Calculated properties

Within GGA-PBEsol, the scandium gallium oxide ScGaO3 in R3c, rhombohedral (in the InGaO3 lattice) is found to have a calculated minimum direct band gap of 3.528 eV.
the molybdenum tungsten oxide MoW2O9 in Cmmm, orthorhombic was studied in GGA-PBE, where its calculated minimum direct band gap equals 1.005 eV.
A sheet of PbS was studied in HSE06@PBE, where its calculated minimum direct band gap equals 2.096 eV.
A 2D sheet of hafnium tin sulfide HfSnS4 was studied in HSE06@PBE, where its calculated minimum direct band gap equals 1.851 eV.
Ag2Se in Pn-3m (at 1.5 GPa) was studied in DFT-LDA, where its calculated minimum direct band gap equals 1.568 eV. Experiment gives Ag2Se (P212121) at ambient pressure a band gap of 0.15 eV.
Within BLYP, cubic cesium silver antimony chloride (+1.8% shear deformation between [110] and [001]) is found to have a calculated minimum direct band gap of 2.348 eV.
GeSi3O8 in P2/m, monoclinic was studied in GGA-PBEsol, where its calculated minimum direct band gap equals 3.421 eV.
Within GGA-PBEsol, NaMgF3 (sodium magnesium fluoride) in Pnma, orthorhombic (under biaxial strain of +0.75% in the (001) plane) is found to have a calculated minimum direct band gap of 6.797 eV.
Within GGA-PBEsol, In4BrClI2 in Cm, monoclinic is found to have a calculated minimum direct band gap of 0.924 eV.
Within HSE06@PBE, the calcium magnesium rubidium fluoride CaMgRb2F6 in Fm-3m, cubic (-0.5% [001] uniaxial strain) is found to have a calculated minimum direct band gap of 8.933 eV.
HfSeO5 in Pnma, orthorhombic was studied in HSEsol, where its calculated minimum direct band gap equals 4.442 eV.
Within HSE06@PBE, a 2D sheet of InS (indium monosulfide) is found to have a calculated minimum direct band gap of 2.493 eV.
SrC2-II in C2/c was studied in HSEsol, where its calculated minimum direct band gap equals 3.880 eV.
Within HSE06@PBE, layered hexagonal aluminum nitride (+1.5% biaxial strain in (10-10), no Poisson relaxation) is found to have a calculated minimum direct band gap of 4.237 eV. Experimentally, AlN (F-43m) has a smallest direct gap of 5.93 eV (film, spectroscopic ellipsometry).
InGaZnO4 in R3m (-4.5% uniaxial strain along [0001], other dimensions held) was studied in PBE0, where its calculated minimum direct band gap equals 4.154 eV. When unstrained InGaZnO4 (R-3m) is measured, the band gap is 3.5 eV (single crystal).
the hafnium tin selenide HfSn3Se8 in P-3m1, trigonal (under biaxial strain of -1.2% in the (0001) plane) was studied in HSE06@PBE, where its calculated minimum direct band gap equals 0.794 eV.
Ga5P2As3 in Imm2, orthorhombic ([010] axis strained by +2%, remaining dimensions unchanged) was studied in GGA-PBEsol, where its calculated minimum direct band gap equals 0.711 eV. When unstrained GaAs0.6P0.4 (alloy, F-43m) is measured, the band gap is 1.91 eV (300 K).
In2VPO8 in Amm2, orthorhombic was studied in rev-vdW-DF2, where its calculated minimum direct band gap equals 2.680 eV.
Within GGA-PBE, the cadmium zinc sulfide CdZnS2 in P3m1, trigonal (under biaxial strain of -1.2% in the (0001) plane) is found to have a calculated minimum direct band gap of 1.301 eV.
Within GW (G₀W₀@PBE), HfZrO4 (HZO) in P-4m2, tetragonal (+2.4% shear deformation between [001] and [110]) is found to have a calculated minimum direct band gap of 6.023 eV.
GeSi7C8 in R3m, rhombohedral ([0001] axis strained by -3%, remaining dimensions unchanged) was studied in GGA-PBE, where its calculated minimum direct band gap equals 2.990 eV.
Within GW (G₀W₀@PBE), Sn3S2Se4 in R3, rhombohedral is found to have a calculated minimum direct band gap of 1.375 eV.
Within r²SCAN, Na4Ag4SeSTe2 in I4mm (+3.6% biaxial strain in the (001) plane, other dimensions held) is found to have a calculated minimum direct band gap of 0.607 eV.
Within GGA-PBE, Na5PH2 in P4/mmm, tetragonal is found to have a calculated minimum direct band gap of 0.502 eV.
Within HSE, CsRbGeI6 in F-43m, cubic (in the CsRbSnI6 lattice) is found to have a calculated minimum direct band gap of 0.259 eV.
monoclinic silver(I,III) oxide (+1.6% biaxial strain in (001), no Poisson relaxation) was studied in GGA-PBE (remark: doubtful: the gap is so narrow that the bands may be crossed or inverted), where its calculated minimum direct band gap equals 0.336 eV.
Within PBE0@PBE, the calcium strontium tin oxide CaSrSn2O6 in P4/mmm, tetragonal is found to have a calculated minimum direct band gap of 4.931 eV.
Within B3LYP, the barium zirconium tin oxide Ba2ZrSnO6 in P4/mmm, tetragonal is found to have a calculated minimum direct band gap of 4.501 eV. As measured, BaZr0.5Sn0.5O3 (alloy, Pm-3m) has a band gap of 4.2 eV (UV-vis diffuse reflectance at room temperature).
Within DFT-LDA, the lithium copper chloride LiCuCl2 in R-3m, rhombohedral (under 3 GPa pressure) is found to have a calculated minimum direct band gap of 2.290 eV.
the cadmium mercury zinc selenide CdHgZnSe3 in P3m1, trigonal was studied in HSE06+D3(BJ), where its calculated minimum direct band gap equals 0.780 eV.
BN in P-6m2 was studied in GW (G₀W₀@LDA), where its calculated minimum direct band gap equals 5.926 eV. When BN (hexagonal (h-BN), P63/mmc) is measured, the smallest direct gap is 6.45 eV (film, doped, 300 K, photocurrent excitation spectroscopy).
Within r²SCAN+rVV10, ZnSiSe3 in Cm, monoclinic (under 1 GPa pressure) is found to have a calculated minimum direct band gap of 0.761 eV.